Simulation summary

LiHgSeI in R3m was studied in r2SCAN-L, where its conduction-band effective mass equals 0.07 m0. tetragonal Ca1 S2 Sn1 in P4/mmm was studied in SevenNet-l3i5 (machine-learned potential), where its elastic modulus C44 equals 16.27 GPa, its polycrystalline Poisson's ratio ν (Hill average) equals 0.279, its isotropic aggregate VP equals 4.620 km/s, its aggregate shear-wave velocity VS equals 2.558 km/s and its elastic-constant Debye temperature TD equals 293.6 K. zinc-blende SiGe in F-43m (+0.5% uniaxial strain along [110]) was studied in PBEsol, where its elastic strain energy equals 0.229 meV/atom and its stress along the uniaxial loading direction (positive for tension) equals 0.700 GPa. rhombohedral Al2 Ga3 N2 P3 in R3m was studied in PBEsol, where its formation enthalpy equals -0.36 eV/atom. Within PBEsol, Mg2Cd3ZnS6 in P-4m2 is found to have a conduction-band effective mass of 0.18 m0. Within HSE06, CaMg2PAs in P3m1 is found to have a computed band gap of 2.02 eV. monoclinic Cd1 Hg1 Se4 Zn2 in Cm was studied in HSE06, where its volume equals 26.1 Å3/atom. r-boron nitride in R3m (at 2 GPa) was studied in MN12-SX, where its computed lowest direct bandgap equals 6.337 eV. Measurements on BN (hexagonal layered, P63/mmc) find a smallest direct gap of 6.36 eV (film, 300 K, photocurrent excitation spectroscopy). Within PBEsol, rhombohedral C7 Si4 Ti3 in R3m (+1% biaxial strain in the (10-10) plane) is found to have an elastic strain energy of 2.928 meV/atom and a mean in-plane stress (negative in compression) of 4.074 GPa. monoclinic Mo5 Ti1 in C2/m was studied in r²SCAN, where its electron-phonon resistivity at 300 K equals 7.6 μΩ-cm. tetragonal Au1 Li1 Pt1 Ti1 in I4̄m2 (on the lattice of TiPtAuCu) was studied in PBEsol (remark: doubtful: the average over energy may be far from the value at the Fermi level itself, and can even change the other way), where its N(E) within ~0.2 eV of EF equals 0.438 states/eV per atom. tetragonal Ru1 Ta2 Ti2 in I4/mmm was studied in PBEsol, where its N(E) within ~0.2 eV of EF equals 1.275 states/eV per atom, its shear modulus (VRH average) equals 73.80 GPa, its modulus of elasticity (Hill average) equals 195.2 GPa, its elastic modulus C11 equals 273.1 GPa, its elastic modulus C12 equals 163.8 GPa and its elastic modulus C13 equals 142.2 GPa. Within PBEsol, orthorhombic Ni3 Si2 Y1 in Cmmm is found to have a volume of 13.4 Å3/atom. rhombohedral Ge1 Sb2 Se2 Te2 in R3̄m (-1% biaxial strain in the (10-10) plane) was studied in r²SCAN, where its strain component in the direction normal to (101̄0) equals 0.853 %. cubic Co1 Mo3 in Pm3̄n was studied in HSE12s (remark: doubtful), where its volume equals 14.8 Å3/atom. trigonal S2 Se2 Sn1 Ti1 in P3̄m1 (at 6 GPa) was studied in PBEsol+DMFT, where its max. long-lived d moment (PM state) equals 0.030 μB, its instantaneous d-shell moment (maximum over sites) equals 1.473 μB and its ratio of the quasiparticle effective mass to the band mass equals 1.076. Within rev-vdW-DF2, β-GaS in P63/mmc (-0.75% uniaxial strain along [0001]) is found to have an elastic strain energy of 0.261 meV/atom and a stress along the uniaxial loading direction (positive for tension) of -0.244 GPa. Within vdW-DF-cx, cubic Ru2 Si1 Zr1 in Fm3̄m is found to have a volume of 14.6 Å3/atom. Within PBEsol, tetragonal Al1 La2 N1 Y1 in P4/mmm is found to have a N(E) within ~0.4 eV of EF of 0.547 states/eV per atom, a shear modulus (VRH average) of 49.60 GPa, a modulus of elasticity (Hill average) of 122.7 GPa, a highest Γ-point phonon frequency of the simulation cell of 367.1 cm-1, a polycrystalline Poisson's ratio ν (Hill average) of 0.236 and an isotropic aggregate VP of 5.059 km/s. Within LDA, orthorhombic Al1 Cu1 Ni1 in Imm2 is found to have a formation enthalpy of -0.38 eV/atom. tetragonal Ba1 Mg2 Sb2 in I4/mmm was studied in r²SCAN, where its a-axis length equals 4.572 angstrom, its cell length c equals 14.82 angstrom, its density ρ equals 4.604 g/cc, its mean nearest-neighbour (NN) spacing equals 3.056 angstrom and its average distance from Mg to its 8 nearest neighbors equals 3.054 angstrom. In experiments on Ba1 Mg2 Sb2 (Al2CaSi2 type, P-3m1), the density is 4.47 g/cm³ (X-ray density). hexagonal Ni1 P1 Ta1 in P6̄m2 was studied in PBEsol (remark: without LO-TO splitting), where its highest-frequency Γ mode without LO–TO splitting equals 497 cm-1. BaAu2Al3 in P6/mmm was studied in PBEsol, where its softest optical mode frequency at q = 0 (negative if unstable) equals 78.76 cm-1, its ρab (phonon-limited, 300 K) equals 20.97 μΩ-cm, its ρc (phonon-limited, 300 K) equals 11.45 μΩ-cm, its λe-ph equals 0.486 and its electron mean free path (EMFP) at 300 K equals 9.350 nm. Within LDA, monoclinic Mo1 Nb1 V2 in C2 is found to have a N(E) within ~0.4 eV of EF of 1.192 states/eV per atom. MoPt4 in I4/m (+1% biaxial strain in the (001) plane) was studied in PET-OMat-S (machine-learned potential), where its volume equals 15.6 Å3/atom. Within LDA, monoclinic Cu1 S3 Si1 in C2/m is found to have a N(E) within ~0.2 eV of EF of 0.639 states/eV per atom and a maximum local spin moment of 0.000 μB. orthorhombic strontium hafnate in Imma was studied in r2SCAN0, where its volume equals 13.5 Å3/atom. Within PBEsol, trigonal Ge1 Na1 P1 in P3m1 is found to have an elastic-constant Debye temperature TD of 337.2 K. orthorhombic zirconium tetrafluoride in Fddd (on the lattice of PtF4) was studied in HSE06+BSE, where its binding energy Eb of the lowest-energy direct exciton equals 2.304 eV, its lowest optically allowed excitonic transition energy equals 6.158 eV and its refractive index n at 589 nm with electron-hole interaction equals 1.680. As measured, unstrained ZrF4 (phase not stated) has a refractive index of 1.59 (monoclinic). Within GLLB-SC, SnGe3S3Te in Pm is found to have a harmonic mean of the directional hole effective masses of 0.879 m0. Within HSE06, CuNbO3 in R-3 is found to have a computed band gap of 2.74 eV. Experimentally, CuNbO3 (phase not stated) has a band gap of 2.0 eV (approximate). Within PET-OMat-S (machine-learned potential), tetragonal Cu2 Hf1 Sc3 in P4/mmm is found to have an elastic modulus C44 of 52.58 GPa, a polycrystalline Poisson's ratio ν (Hill average) of 0.299, an isotropic aggregate VP of 4.571 km/s, an aggregate shear-wave velocity VS of 2.446 km/s and an elastic-constant Debye temperature TD of 304.1 K.